Ta₂Br₅Cl₃ in Cm, No. 8, point defect Liᵢ (q = 0), 30-atom cell / PBE+D3(BJ) / max. displacement of host atoms 0.061 angstrom
HfTi₂CN₂ in I4/mmm, No. 139 / GGA-PBE / density of states N(E) averaged over approximately E_F ± 0.4 eV 0.374 states/eV per atom
GaAlAs₂(010) in Cm, No. 8, 17.9 Å film / HSE06@PBE / computed energy gap 1.85 eV
Hf₂CN in P2/m, No. 10, point defect S_N (site 1 of 2), 1 in 6 / SCAN (remark: doubtful: it includes the strain energy of another functional's geometry) / substitution energy 2.46 eV
In2GaAlSb4 in R3m, (11-20) surface, 11.4 Å film / GGA-PBE / computed smallest direct gap 0.551 eV
In₂TeSe in C2/m, No. 12, 2D slab, 1 layer / revTPSS / computed energy gap 1.55 eV
Cu3Ti-type SnCu₃(100), 6.3 Å film / PW91 / density of states N(E) averaged over approximately E_F ± 0.2 eV 0.366 states/eV per atom
LaIn3 in Pm-3m, (111) surface, 11.1 Å film / SevenNet-0 (machine-learned potential) / specific surface energy 0.54 J m⁻²
Ge in P3̄m1, No. 164, point defect In_Ge, under -2% of biaxial strain in the (0001) plane, 1 in 36 / GGA-PBE / substitution energy 0.68 eV
B₄AlNSb₄ in Cm, No. 8 / HSE06 hybrid DFT / computed E_LUMO − E_HOMO 0.188 eV
NiAg in R-3m, In substituting for Ag, 1 in 16 / GGA-PBE / lattice parameter a 2.752 angstrom / cell parameter along the c axis 13.16 angstrom / ⟨d⟩ from the doped site to its 12 NNs 2.741 angstrom / change in cell volume per atom 0.517 %
HfO₂(100) in Pca2₁, No. 29, 7.8 Å film / GGA-PBEsol / computed energy gap 4.12 eV [measured: bulk HfO2 (phase not stated): band gap = 5.9 eV]
Sn₂ReMoS₈ in P3m1, No. 156, point defect V_S (q = 0) (site 1 of 8), 36-atom cell, from the pure elements / DFT-LDA (remark: doubtful: it includes the strain energy of another functional's geometry) / formation enthalpy 1.11 eV
In₃PAs₂(112̄0) in P3m1, No. 156, 4.3 Å film / GGA-PBE / computed energy gap 1.63 eV [measured: bulk In3PAs2 (alloy, F-43m): band gap = 0.7 eV (0 K, transmission edge and photoluminescence)]
WNbSi₄ in C2/m, No. 12 / PET-OMAD-S (machine-learned potential) / lowest zone-center optical phonon frequency (negative if imaginary) 166.8 cm⁻¹
Sb₂S₂Te in Cm, No. 8 / r2SCAN+D4 (remark: doubtful) / directional harmonic mean hole mass ⟨1/m_h*⟩⁻¹ 0.332 m_e